[LDA] CsCl-type AlIr, platinum incorporated on the iridium sublattice, 1 in 16 (remark: doubtful: it includes the strain energy of another functional's geometry): ΔE_sub = 0.44 eV
[r²SCAN] Pb3SeTe2 (Pmmn): cell length a = 4.525 Å, unit cell dimension b = 6.450 Å, cell parameter along the c axis = 13.60 Å, theoretical density = 7.996 g/cm³, average nearest-neighbour interatomic distance = 3.161 Å, minimum nearest-neighbour distance = 3.094 Å
[AK13] Li3AlGa2O6 (C2/m): CBM effective mass = 0.59 m_e
[r²SCAN+D3(BJ)] hafnium zirconium titanium sulfide HfZrTi2S8 (C2/m), ultrathin sheet, 1 layer: ΔHf = -1.63 eV/atom
[rVV10] Sn2TeS6 (P-31m), sheet, 1 layer: ΔHf = -0.25 eV/atom
[r²SCAN] AsPSb2Si2Zn2 (C2): CBM effective mass = 0.15 m_e
[r²SCAN] PdIn6 intermetallic (P4/mmm), neutral indium vacancy (site 1 of 3), 28-atom cell: DOS within ~0.4 eV of EF = 0.440 states/eV per atom
[GGA-PBEsol] calcium iron iridium phosphide CaFeIrP2 (I-4m2), sulfur incorporated on the phosphorus sublattice, 1 in 10 (remark: doubtful: it relaxed to a cell whose proportions differ from the given one's by over 8%): ΔE_sub = 0.93 eV
[HSE12s] Mg6MnGa2 intermetallic, (10-10)-oriented slab, about 14 Å thick (on the ordered crystal's own axes), with Al for the outermost Ga (remark: doubtful): vacuum work function = 3.92 eV
[r²SCAN] tantalum titanium carbide Ta2Ti3C5 (R-3m), germanium incorporated on the carbon sublattice (next to 6 Ti), 1 in 20: DOS within ~0.4 eV of EF = 0.271 states/eV per atom
[GGA-PBEsol] vanadium aluminum oxide VAlO3 (P2_1/m) (remark: not the ground state): calculated energy band gap = 0.00 eV
[r²SCAN] Mg5Bi (R32), (10-10) surface, 4.8 Å film: E_surf = 0.59 J/m2
[r²SCAN] magnesium mercury zinc sulfide MgHg2ZnS4 (R3m), gold incorporated on the zinc sublattice, 1 in 4 (remark: doubtful: the moment doesn't fit the electron count, so bands are partly filled on this k-mesh): total spin magnetic moment of the cell = 0.557 μ_B, largest local spin magnetic moment μ_spin = 0.149 μ_B
[r²SCAN] Ge2Pt3Si2 (P-1), indium incorporated on the germanium sublattice, 1 in 10: cell length a = 3.792 Å, unit cell dimension b = 5.145 Å, cell parameter along the c axis = 6.456 Å, mean dopant–neighbour distance over the 5 closest atoms = 2.663 Å, lattice volume change on a per-atom basis = 1.051 %
[GGA-PBEsol] palladium aluminum germanide Pd7AlGe2 (I4/mmm), (100) slab, 8.0 Å film: DOS within ~0.2 eV of EF = 0.378 states/eV per atom
[PET-OMat-S (machine-learned potential)] sodium rhodium sulfide NaRhS2 (P-3m1): bulk modulus K = 68 GPa
[r²SCAN] Cu2Se4Si (I-42m): average volume per atom = 22.1 A^3/atom
[optB86b-vdW] V4W intermetallic (R-3m): DOS within ~0.2 eV of EF = 1.469 states/eV per atom
[HSE] CaFe2Al3 intermetallic (Cmcm), neutral nitrogen interstitial defect, 24-atom cell, from the pure elements (remark: doubtful: it includes the strain energy of another functional's geometry): formation enthalpy = -0.65 eV
[r²SCAN] zircon-type O4ScV (I4_1/amd), yttrium incorporated on the vanadium sublattice, 1 in 6: ΔE_sub = 3.16 eV
[HSE] ε-InSe (P-6m2): calculated max. energy gap near EF = 1.173 eV, calculated occupied-unoccupied gap = 1.173 eV; vs measured: band gap = 1.31 eV (4 K, near-band-edge photoluminescence peak)
[PET-OMAD-S (machine-learned potential)] calcium platinum germanide CaPtGe (Imm2): ΔHf = -0.92 eV/atom
[sX-LDA] MgPt4PdSb (P4/mmm): DOS within ~0.4 eV of EF = 0.266 states/eV per atom
[r²SCAN+D3(BJ)] Ca2Ir4ZnGa3 intermetallic (P-4m2), neutral iridium-on-zinc antisite, 40-atom cell: DOS within ~0.4 eV of EF = 0.441 states/eV per atom
[r²SCAN] Fe3Ni8 intermetallic (C2/m): ΔHf = -0.10 eV/atom
[r²SCAN] cadmium iron oxide CdFe2O4 (I4_1/amd), neutral oxygen self-interstitial, 28-atom cell, from the pure elements: formation enthalpy = 1.49 eV
[r²SCAN] (11-20)-oriented CdHgSSe surface (P3m1), 4.2 Å film: calculated minimum direct energy gap = 2.060 eV
[LDA] AsCa2H (P4/nmm) (remark: doubtful: it includes the strain energy of another functional's geometry): ΔHf = -1.04 eV/atom
[r²SCAN] vanadium copper oxide VCu3O6 (Cmc2_1), (110) slab, 13.2 Å film (remark: doubtful: two programs disagree under PBEsol): net magnetization = 0.20 μ_B/atom
[r²SCAN+SOC] GaIn3PSb3 (R3m), selenium incorporated on the phosphorus sublattice, 1 in 4: DOS within ~0.4 eV of EF = 0.123 states/eV per atom
[r²SCAN+SOC] cesium rubidium telluride CsRbTe3 (Cmc2_1), (110) slab, 13.7 Å film (remark: doubtful: it includes the strain energy of another functional's geometry): E_surf = 0.16 J/m2
[r²SCAN+D3(BJ)] Ga2SSb2Te5 (Cm): DOS within ~0.4 eV of EF = 0.184 states/eV per atom